Computed values

Task: estimate the PBEsol result for Sr3Ta2TiO9 (P-3m1, no. 164).
Answer: V/N 12.6 Å³/atom

Q: What does r2SCAN give for Ta3Ti2W3 (Immm, no. 71) (uniaxial strain ε = -0.8% along [001])?
A: The V/N is 16.8 Å³/atom.

Task: estimate the r2SCAN result for Pt2CuAl4 (R-3m).
Answer: V/N 15.1 Å³/atom

Q: What does r2SCAN give for YCoC (P4_2/mmc, no. 131)?
A: The V/N is 15.2 Å³/atom.

Q: What does r2SCAN give for Ba2SrY3Ag3Sn3 (Imm2, no. 44)?
A: The V/N is 29.5 Å³/atom.

Task: estimate the rVV10 result for NbSnPtTe6 (R3, no. 146) (under biaxial strain of -2% in the (0001) plane).
Answer: V/N 30.1 Å³/atom

Task: estimate the rev-vdW-DF2 result for Pd2Al3 (P6_3/mmc, no. 194).
Answer: V/N 17.3 Å³/atom

Experiment gives SrTa4O11 (P6322) a volume of 13.05 Å³/atom (295 K, diffraction).
Task: estimate the HSE06 result for SrTa4O11 (P6_322, no. 182).
Answer: V/N 13.1 Å³/atom

Task: estimate the LDA result for TiPt2Ni (I4/mmm, no. 139).
Answer: V/N 13.4 Å³/atom

Task: estimate the r2SCAN result for Ti2Pd3NiGe3 (Amm2, no. 38) (under biaxial strain of +1.5% in the (001) plane).
Answer: V/N 15.4 Å³/atom

Task: estimate the PET-OMAD-S (machine-learned potential) result for Ta3Si4Ge2 (C2, no. 5).
Answer: V/N 14.8 Å³/atom

Q: What does PBEsol give for Li4TiS4 (I-42m, no. 121)?
A: The V/N is 19.9 Å³/atom.

Q: What does PBEsol give for Sr2CdPd4Sb3 (P-4m2, no. 115)?
A: The V/N is 22.5 Å³/atom.

Q: What does vdW-DF2 give for HfTiGe2O8 (I-4, no. 82)?
A: The V/N is 10.7 Å³/atom.

Q: What does r2SCAN give for HfMo3N4 (C2/m)?
A: The V/N is 10.5 Å³/atom.

Task: estimate the LAK result for chalcopyrite MgSiN2 (I-42d) (+1.2% biaxial strain in the (001) plane).
Answer: V/N 10.7 Å³/atom

Task: estimate the SevenNet-0 (machine-learned potential) result for ordered W0.25Mo0.75N (C2/m, no. 12) (uniaxial strain ε = -2% along [001]).
Answer: V/N 10.2 Å³/atom

Q: What does MACE-MPA-0 (machine-learned potential) give for Pb2ErNbO6 (Fm-3m)?
A: The V/N is 14.9 Å³/atom.

Task: estimate the r²SCAN+D3(BJ) result for Cs2GeCl3Br (I4mm).
Answer: V/N 34.5 Å³/atom

As measured, unstrained SrB2S4 (R-3) has a volume of 21.93 Å³/atom (diffraction).
Task: estimate the HSE06 result for SrB2S4 (R-3) (+2% biaxial strain in the (0001) plane).
Answer: V/N 23.5 Å³/atom

Q: What does r2SCAN give for Y2TiNb3Ge4 (C222)?
A: The V/N is 19.4 Å³/atom.

Task: estimate the PBEsol result for Ta5Al (C2/m, no. 12) (at 9 GPa).
Answer: V/N 16.7 Å³/atom

In experiments on unstrained NaBeAs (P63/mmc), the volume is 18.85 Å³/atom (diffraction).
Task: estimate the LDA result for NaBeAs (P6_3/mmc, no. 194) (under biaxial strain of +1% in the (10-10) plane).
Answer: V/N 18.0 Å³/atom

Task: estimate the PET-OMat-S (machine-learned potential) result for Sc3YN2 (P63/mmc).
Answer: V/N 16.9 Å³/atom